Simulation summary

crystal, space group, case, theory, remark, result, expt.
trigonal BaMg2Sb2, No. 164, -, r2SCAN+U, -, mass density 4.38 g cm⁻³; decomposition energy (negative if stable) -112 meV atom⁻¹, "density 4.47 g/cm³ (Al2CaSi2 type, X-ray density)"
tetragonal La2Ni3Si4Zn, No. 115, spin-orbit: if heavy, linear response in r2SCAN, -, dimensionless e-ph coupling constant 0.36, -
layered perovskite Ca3O7Ti2, -, -, Boltzmann equation in r2SCAN, -, "relative coherence contribution to the lattice thermal conductivity at room temperature (BTE, r2SCAN) 31.91 %; κL anisotropy (max/min) at room temperature from the r²SCAN phonon BTE 1.09; smallest principal value of the lattice thermal conductivity tensor at room temperature from the Boltzmann transport equation with r²SCAN 3.32 W/(m K); mean fractional phonon linewidth ⟨Γ/ω⟩ at room temperature from r²SCAN 3.8 %; direction-averaged lattice contribution to the thermal conductivity at room temperature from Boltzmann transport theory at the r2SCAN level 3.50 W/(m K)", -
tetragonal GeMgNa2Te4, No. 121, -, strained cells' stresses (r2SCAN+rVV10), -, longitudinal modulus used as AMSET input 36 GPa, -
tetragonal N4Sc4Ti, No. 87, -, r2SCAN+DMFT at 600 K with no U on the anions, -, DMFT optical spectral weight below 0.5 eV relative to band theory 99 %; visible light transmittance of a 10 nm film (DMFT) 57.5 %; DMFT-calculated solar-weighted absorptance of the optically smooth metal 55 %; α(633 nm) from DMFT 33.3 per μm; DMFT reflectance at 633 nm 32 %; band gap in the paramagnetic state (DMFT optics) 0.0 eV, -
cubic Cu2ErIn, No. 225, -, r²SCAN, -, "electron–phonon coupling constant times mean square phonon energy (r2SCAN, including any spin–orbit correction) 58 meV²; logarithmic moment ω_log of the Eliashberg spectral function at the r2SCAN level, after any spin-orbit correction 10.7 meV; thermodynamic critical field Hc at 0 K 0 mT", -
tetragonal AlMgSn, No. 139, -, r²SCAN, -, √⟨v_F²⟩ 10.89 10⁵ m/s, -
cubic OsPt3Sc4, No. 229, -, r²SCAN, -, compression modulus 161 GPa, -
AgCuMgSiS4, Pc, -, r²SCAN, without LO-TO splitting, ω_max(Γ) 520 cm-1, -
Cd3I2, C2/m, -, r2SCAN+D4, -, compression modulus 20 GPa, -
tetragonal AlBaNdO4, No. 107, -, r²SCAN, -, E_f -3.30 eV per atom, -
monoclinic Al2P4Sr3, No. 15, -, r2SCAN+rVV10, -, mass density 3.30 g cm⁻³; decomposition energy (negative if stable) -50 meV atom⁻¹; cohesive energy Ec 4.25 eV per atom, -
rhombohedral Ge5Te6, No. 166, -, Boltzmann equation in r2SCAN+rVV10, -, average phonon broadening relative to mode frequency at room temperature from the BTE with the r2SCAN functional 2.44 %, -
Cd2GeSiAs4, I-4, -, r2SCAN with spin-orbit coupling, -, "E_inv (r2SCAN, negative for inverted bands) 0.62 eV", -
orthorhombic Mn2O5Sc (110), No. 63, -, r²SCAN, -, E_surf 0.72 J m-2, -
rhombohedral CdMg4S5, No. 160, -, HSE06, -, largest eigenvalue of the κl tensor at room temperature (HSE06 + BTE) 19.14 W/(m K), -
orthorhombic Mg3SeTe2, No. 36, -, r2SCAN+rVV10, -, cell volume per atom 30.8 Å3/atom, -
TbMn4Al8, I4/mmm, (100) surface, r²SCAN, -, E_surf 1.55 J m-2, -
trigonal CsO8S2Sc, No. 164, -, r2SCAN+rVV10, -, E_f -2.25 eV per atom, "CsO8S2Sc (trigonal, anhydrous alum type, P321): formation enthalpy -619.4 kcal/mol (298 K, solution calorimetry)"
Pa2MgIr2, P4/mbm, -, r²SCAN, -, cell volume per atom 21.1 Å3/atom, -
orthorhombic GeLiNbO5, No. 62, -, r2SCAN+rVV10, -, E_f -2.46 eV per atom, -
thortveitite-type Ge2In2O7, -, -, HSEsol, -, cell volume per atom 12.7 Å3/atom, "volume 12.73 Å³/atom (300 K, diffraction)"
orthorhombic Co5GeMn6, No. 47, "double counting: fixed, bands: r2scan, kelvin: 600", "r2SCAN+DMFT at 600 K with a fixed double counting, paramagnetic, with an assumed rate for phonons", -, "ρ(T = 600 K) calculated within DMFT 144 μΩ cm; thermopower S (DMFT, PM phase, 600 K) 6 μV/K", -
TbAsO4, I41/amd, -, r²SCAN, -, cell volume per atom 13.2 Å3/atom, volume 13.24 Å³/atom (diffraction)
rhombohedral AlB2O6Sc, No. 148, -, Boltzmann equation in r2SCAN, -, "relative coherence contribution to the lattice thermal conductivity at room temperature (BTE, r2SCAN) 2.00 %; κL anisotropy (max/min) at room temperature from the r²SCAN phonon BTE 1.15; smallest principal value of the lattice thermal conductivity tensor at room temperature from the Boltzmann transport equation with r²SCAN 19.77 W/(m K); mean fractional phonon linewidth ⟨Γ/ω⟩ at room temperature from r²SCAN 0.8 %; direction-averaged lattice contribution to the thermal conductivity at room temperature from Boltzmann transport theory at the r2SCAN level 21.79 W/(m K)", -
triclinic Li7O16W5, No. 1, -, r2SCAN+U+rVV10, -, E_f -2.23 eV per atom, -
PNF2, Cmc21, -, rev-vdW-DF2, -, total magnetic moment per atom 0.00 Bohr magnetons per atom, -
tetragonal AgAlCd2S4, No. 121, -, r²SCAN, -, mass density 4.36 g cm⁻³; decomposition energy (negative if stable) 0 meV atom⁻¹; cohesive energy Ec 3.41 eV per atom, -
orthorhombic CuO2Rb (100), No. 63, -, r2SCAN+U, -, E_surf 0.27 J m-2, -
R-Nb2O5, C2/m, temperature: 300, Boltzmann equation in the hybrid HSE06, -, "average lattice thermal conductivity at room temperature from the Boltzmann transport equation (HSE06) 10.23 W/(m K); lattice contribution to the thermal conductivity at room temperature, minimized over direction (Boltzmann equation, HSE06 hybrid functional) 8.05 W/(m K); anisotropy factor κ_lat(max)/κ_lat(min) at room temperature from the BTE with the HSE06 hybrid functional 1.49; average phonon linewidth as a percentage of frequency at room temperature from a BTE calculation at the HSE06 level 2.26 %; off-diagonal fraction κOD/κL at room temperature from phonon Boltzmann transport at the HSE06 level 3.32 %", "Nb2O5 (amorphous): thermal conductivity 1 W/(m K) (film, 298 K, before heating, picosecond thermoreflectance)"
rhombohedral Lu3Pd4, No. 148, -, r²SCAN, -, compression modulus 112 GPa, -
VTe2, P-3m1, (0001) surface, r2SCAN+rVV10, -, work function φ 5.21 eV, "VTe2 (P-3m1): work function 4.7 eV (film, 1 layer, (001) face, 300 K, synchrotron photoemission)"